Calculated properties

1. L12 Pd3Sc: DFT (PBEsol) bulk modulus 169 GPa
2. CNbTi [R3m, no. 160]: PET-MAD-S 1.6 (machine-learned potential) bulk modulus 163 GPa
3. BaPb3Se4 [Pm-3m, no. 221]: DFT (PBE) bulk modulus 43 GPa
4. ordered Li2Te0.25S0.75 [Pm-3m, no. 221]: PET-OMAD-S (machine-learned potential) bulk modulus 35 GPa
5. C3Nb2Ta [P-3m1, no. 164]: DFT (r2SCAN) bulk modulus 320 GPa
6. AlCuTi2 [P4/mmm, no. 123]: EAM (force field) bulk modulus 87 GPa
7. CN3Ti4 [Pm-3m, no. 221]: DFT (PBEsol) bulk modulus 295 GPa
8. ε-H2Ti [I4/mmm, no. 139]: DFT (r2SCAN) bulk modulus 149 GPa [lab value: bulk modulus = 142 GPa (powder, synchrotron X-ray diffraction to 90 GPa)]
9. ScRu [Pm-3m], on the lattice of TiRu: DFT (r2SCAN) bulk modulus 242 GPa
10. Au2Zr [I4/mmm, no. 139]: CHGNet 0.3.0 (machine-learned potential) bulk modulus 113 GPa
11. BN [F-43m, no. 216]: DFT-LDA bulk modulus 403 GPa [lab value: bulk modulus = 377 GPa (c-BN)]
12. monoclinic O2Zr [P21/c, no. 14], under 6 GPa pressure: DFT (PBEsol) bulk modulus 172 GPa [lab value: O2Zr (O2Zr type, 7-coordinated, P21/c) at ambient pressure: bulk modulus = 210 GPa]
13. half-Heusler InLiSi: DFT (PBEsol) bulk modulus 55 GPa
14. zinc-blende FeN [F-43m, no. 216]: DFT (PBEsol) bulk modulus 302 GPa [lab value: FeN (P63/mmc): bulk modulus = 185 GPa (single crystal, single-crystal synchrotron XRD in a diamond anvil cell)]
15. Cd2HgSeTe2 [I-4m2]: Stillinger-Weber (force field) bulk modulus 46 GPa
16. ordered RbI0.5Br0.5 [P4/mmm, no. 123]: DFT (PBE) bulk modulus 10 GPa
17. rock-salt CdS: DFT (PBEsol) bulk modulus 84 GPa [lab value: CdS (greenockite, P63mc): bulk modulus = 62.7 GPa (single crystal, 298 K, adiabatic)]
18. BiTe2Tl [R-3m, no. 166]: PET-OMAD-S (machine-learned potential) bulk modulus 32 GPa
19. half-Heusler CoSnV: DFT (PBEsol) bulk modulus 166 GPa
20. LiS2Sc [R-3m, no. 166]: DFT (PBEsol) bulk modulus 60 GPa
21. rock-salt BaTe [Fm-3m]: DFT (PBEsol) bulk modulus 32 GPa [lab value: bulk modulus = 29.4 GPa]
22. wurtzite ZnTe [P63mc]: DFT (PBEsol) bulk modulus 50 GPa [lab value: ZnTe (cubic ZnS type, F-43m): bulk modulus = 51 GPa (mean cation polyhedral modulus, equals crystal's by symmetry)]
23. MgCdSe2 [R3m]: DFT (PBEsol) bulk modulus 50 GPa
24. minrecordite C2CaO6Zn: DFT (PBEsol) bulk modulus 103 GPa